rhombohedral Al2B5N6P (space group R3m, no. 160), +3% biaxial strain in the (0001) plane by r2SCAN (remark: without LO-TO splitting) -> highest Γ-point phonon frequency 1194 cm-1
monoclinic CsSnFBr2 (space group P2_1/m, no. 11) by HSE03+SOC (remark: without LO-TO splitting) -> highest Γ-point phonon frequency 447 cm-1
tetragonal Y2BiO2 (yttrium bismuth oxide) (space group I4/mmm, no. 139), +4.5% uniaxial strain along [100] by PBEsol (remark: without LO-TO splitting) -> highest Γ-point phonon frequency 528 cm-1
SiC (space group I212121) by PBEsol (remark: without LO-TO splitting) -> highest Γ-point phonon frequency 864 cm-1 [lab value: SiC (3-layer polytype, F-43m): highest zone-centre phonon 795 cm⁻¹ (Raman)]
rhombohedral NaOsF6 (sodium osmium fluoride) (space group R-3m, no. 166) by HSE12 (remark: without LO-TO splitting) -> highest Γ-point phonon frequency 712 cm-1
orthorhombic Ti3O (titanium oxide) (space group Cmmm, no. 65) by HSEsol (remark: without LO-TO splitting) -> highest Γ-point phonon frequency 639 cm-1
hexagonal LiBa2AgP2 (lithium barium silver phosphide) (space group P-6m2, no. 187) by PET-OMAD-S+D3(BJ) (machine-learned potential) (remark: without LO-TO splitting) -> highest Γ-point phonon frequency 377 cm-1
tetragonal intermetallic Sc2AuIn (space group P4/mmm, no. 123), at 2 GPa by HSE06 (remark: doubtful; without LO-TO splitting) -> highest Γ-point phonon frequency 247 cm-1
trigonal ordered Sn0.6Ge0.4Se2 (space group P-3m1, no. 164) by rVV10 (remark: without LO-TO splitting) -> highest Γ-point phonon frequency 230 cm-1
tetragonal CaAg2SiTe4 (space group I-42m, no. 121) by PBEsol (remark: without LO-TO splitting) -> highest Γ-point phonon frequency 344 cm-1
cubic intermetallic MgRhAgGa (space group F-43m, no. 216) by HSE06 (remark: without LO-TO splitting) -> highest Γ-point phonon frequency 276 cm-1
cubic Ba2AlTaO6 (barium aluminum tantalum oxide) (space group Fm-3m, no. 225) by vdW-DF-cx (remark: without LO-TO splitting) -> highest Γ-point phonon frequency 778 cm-1
rhombohedral ordered In0.2Ga0.8P0.6Sb0.4 (space group R3m, no. 160) by PBEsol (remark: without LO-TO splitting) -> highest Γ-point phonon frequency 353 cm-1
Pd3CuZn2 (space group P4/mmm) by HSE12s (remark: without LO-TO splitting) -> highest Γ-point phonon frequency 200 cm-1
orthorhombic ordered Ta1.5Nb0.5W3Ni (space group Immm, no. 71), on the lattice of Ta3W6NbMo2 by PBEsol (remark: without LO-TO splitting) -> highest Γ-point phonon frequency 234 cm-1
orthorhombic intermetallic Ta2Cu (space group Fmmm, no. 69) by PBEsol (remark: without LO-TO splitting) -> highest Γ-point phonon frequency 209 cm-1